1. calcium nickel nitride (P4/mmm, tetragonal), uniaxial [001] strain of +1.6%: PBEsol volume per atom 14.7 A^3/atom; vs expt.: unstrained CaNiN (P42/mmc): volume 14.98 Å³/atom (diffraction)
2. MgHgTe2 (Amm2, orthorhombic): HSE06 volume per atom 34.5 A^3/atom
3. CuNbO3 (C2/m): PBEsol volume per atom 13.8 A^3/atom; vs expt.: volume 13.54 Å³/atom (diffraction)
4. TiPd2Ag4 (C2/m, monoclinic): r2SCAN volume per atom 16.3 A^3/atom